DFT results

Q: What does r2SCAN+rVV10 give for Lu8Fe2InGa5 (I4/mmm)?
A: The volume is 20.0 Å3/atom.

Task: estimate the PET-OMat-S+D3(BJ) (machine-learned potential) result for C3S8 (P-1) (external pressure of 1.5 GPa).
Answer: volume 18.1 Å3/atom
Experiment gives C3S8 (P-1) at ambient pressure a volume of 20.98 Å³/atom (diffraction).

Task: estimate the DFT (PBEsol) result for ZrTiSi4 (P-1).
Answer: volume 15.2 Å3/atom

Q: What does PET-OMat-S (machine-learned potential) give for SrPtNi4 (P-6m2)?
A: The volume is 15.5 Å3/atom.

Q: What does TPSS give for ZrAg5 (P4/mmm)?
A: The volume is 17.8 Å3/atom.

Task: estimate the HSE06 hybrid DFT result for UCo4Sn (F-43m) (uniaxial strain ∥ [111]: +1%).
Answer: volume 13.5 Å3/atom

Task: estimate the PET-OMat-S (machine-learned potential) result for Ba2PbTe3 (P-3m1).
Answer: volume 41.4 Å3/atom

Task: estimate the r2SCAN meta-GGA result for Ag3Ba2SrAsSb2 (Amm2).
Answer: volume 28.6 Å3/atom